According to DFT-PBE, Al2 Ga2 In1 N6 Y1 (Cm) has a volume per atom of 13.2 Å³/atom.
At the PET-MAD-S 1.6 (machine-learned potential) level, the cesium lead iodide CsPbI$_{3}$ (P4/mbm) shows a volume per atom of 49.2 Å³/atom. Experimentally, CsPbI3 (Pnma) has a volume of 44.51 Å³/atom (295 K, diffraction).
According to DFT-PBE, the rubidium tin iodide RbSnI$_{3}$ (Pm$\bar{3}$m) has a volume per atom of 49.0 Å³/atom. Experimentally, RbSnI3 (Pnma) has a volume of 41.84 Å³/atom (diffraction).
At the MACE-MPA-0 (machine-learned potential) level, the lithium iron oxide LiFeO$_{2}$ (I4$_{1}$/amd) shows a volume per atom of 9.6 Å³/atom.
At the DFT-PBEsol level, ordered In$_{0.5}$Ga$_{0.5}$N (R3m) shows a volume per atom of 13.4 Å³/atom.
At the MACE-MPA-0 (machine-learned potential) level, In2GaAs3 (P3m1) shows a volume per atom of 27.8 Å³/atom.
At the PET-MAD-S 1.6 (machine-learned potential) level, Cd2TeSe (P-4m2) shows a volume per atom of 32.0 Å³/atom.
According to optB88-vdW, the cesium yttrium cadmium nitride CsYCdN$_{2}$ (P222) has a volume per atom of 25.7 Å³/atom.
At the rigid-ion Morse (force field) level, Ge2 O12 Si1 Sn3 (P2) (remark: doubtful: it relaxed to a cell whose proportions differ from the given one's by over 8%) shows a volume per atom of 18.3 Å³/atom.
According to DFT (r2SCAN), intermetallic ThRh$_{2}$ (P6$_{3}$/mmc) has a volume per atom of 18.9 Å³/atom. Experiment gives it a volume of 18.09 Å³/atom (diffraction).
According to DFT-PBE, Ga3Al2Sb5 (R3m) has a volume per atom of 30.1 Å³/atom.
According to SevenNet-0 (machine-learned potential), InGa2As3 (Imm2) has a volume per atom of 25.6 Å³/atom.